DFT results

GFN1-xTB (tight binding) run on TiSi3C4 (space group P3m1, No. 156), under uniaxial strain of -3% in the [11-20] direction finished: V/N = 11.2 Å³ per atom
GGA-PBE run on MnVP2 (space group P-3m1) finished: V/N = 13.1 Å³ per atom
BLYP run on t-hafnium oxide finished: V/N = 11.8 Å³ per atom; vs experimental value: HfO2 (P21/c): volume = 11.53 Å³/atom (diffraction)
PET-OMat-S (machine-learned potential) run on iron monoantimonide (FeSb) (space group Cmcm, No. 63), biaxially strained by -0.5% in the (001) plane finished: V/N = 17.3 Å³ per atom
LDA run on Co2IrSi6 (space group Immm, No. 71) finished: V/N = 13.2 Å³ per atom
SevenNet-l3i5 (machine-learned potential) run on Pb2HfTiO6 (space group P4/mmm, No. 123) finished: V/N = 13.4 Å³ per atom
PET-OMat-S (machine-learned potential) run on VPt2Si3 (space group Pmc21) finished: V/N = 14.5 Å³ per atom
GGA-PBE run on Al5InN6 (space group P31m, No. 157), biaxially strained by +3% in the (0001) plane finished: V/N = 11.9 Å³ per atom